First-principles data

| Formula | Symmetry | Case | Method | Remark | V/N [A^3/atom] | experiment |
|---|---|---|---|---|---|---|
| Pd2AgSn2 | P3m1 | - | PBE | - | 20.4 | - |
| Fe₅Co₂Pt₂Ni | P4/mmm, #123 | - | PET-OMat-S (machine-learned potential) | - | 12.5 | - |
| TiCSi2O8 | C2 | - | MACE-MPA-0 (machine-learned potential) | - | 12.8 | - |
| AuAlTe₂ | P3̄m1, #164 | - | LDA | - | 23.3 | - |
| MnNiTi₂O₆ | R3, #146 | - | PET-OMat-S (machine-learned potential) | not the ground state | 10.8 | - |
| B2 MgAg | - | at a pressure of 6 GPa | PBEsol+D3(BJ) | - | 15.7 | MgAg (Pm-3m) at ambient pressure: volume 17.64 Å³/atom (diffraction) |
| L12 PtAu₃ | - | under uniaxial strain of -1% in the [111] direction | MACE-MPA-0 (machine-learned potential) | - | 17.4 | - |
| FeNi2TeO6 | R3 | - | PBE | - | 10.9 | - |
| SnWTe₄ | P2/m, #10 | at a pressure of 4 GPa | vdW-DF-C09 | - | 26.8 | - |
| LuSi₂TaO₈ | I4̄, #82 | - | MACE-MPA-0+D3(BJ) (machine-learned potential) | - | 9.8 | - |
| AlB3N3Sb | Pmm2 | - | vdW-DF-C09 | - | 17.4 | - |
| ScInAlN₃ | Cm, #8 | ordered Cm structure with 29% unlike-atom pairs | PBE | - | 13.5 | - |
| BaPbZr2O6 | P4/mmm | at 5 GPa | PET-OMat-S (machine-learned potential) | - | 14.5 | - |
| TaMn₃Zn₄ | Cmmm, #65 | (100)-plane biaxial strain: +0.75% | PBEsol | - | 13.5 | - |
| Ti₄CN₃ | R3̄m, #166 | - | GFN1-xTB (tight binding) | - | 9.4 | - |
| Ba₂ZrNbO₆ | P4/mmm, #123 | - | PET-OMAD-S (machine-learned potential) | - | 14.1 | - |
| CsCl-type SmCd | Pm-3m | - | r2SCAN | - | 29.2 | volume 27.44 Å³/atom (diffraction) |
| Fe₂PdNi | P3m1, #156 | at a pressure of 5 GPa | PBEsol | - | 11.8 | - |
| HfSnS4 | Pc | - | PBE | - | 21.3 | - |
| FeBiCl | Pmn2₁, #31 | - | SevenNet-l3i5 (machine-learned potential) | - | 21.7 | - |
| Ca₃PBi | Pmm2, #25 | - | PBEsol | - | 33.5 | - |
| Li₂MnP₂O₇ | C2/c, #15 | - | PBE+U | - | 13.3 | Li2MnP2O7 (P21/c): volume 11.08 Å³/atom (295 K, diffraction) |
| 15R-ZnS | R3m, #160 | - | r2SCAN | - | 19.6 | volume 19.85 Å³/atom (15-layer polytype, diffraction) |
| BaSrNbTiO₆ | P4mm, #99 | - | PBEsol | - | 12.8 | - |
| Ta₂WC₃ | C2/m, #12 | under uniaxial strain of -1.2% in the [010] direction | PET-OMAD-S (machine-learned potential) | - | 10.7 | - |
| AuIn3 | P42/mnm | - | SevenNet-0 (machine-learned potential) | - | 27.0 | - |
| IrNi₃Ge₂Si₂ | Pm, #6 | - | PBEsol | - | 13.1 | - |
| cinnabar-type HgTe | - | at a pressure of 2 GPa | rev-vdW-DF2 | - | 30.1 | HgTe (F-43m) at ambient pressure: volume 34.01 Å³/atom (diffraction) |
| Pb2SnO4 | P42/mbc | - | CHGNet 0.3.0 (machine-learned potential) | - | 18.4 | - |
| MgZnO₂ | P3m1, #156 | (0001)-plane biaxial strain: -1% | WC | - | 11.7 | - |
| LiMgBO3 | C2/c | - | PBEsol | - | 9.0 | - |
| Al₂PSb | P3m1, #156 | - | PET-OMAD-S (machine-learned potential) | - | 24.5 | - |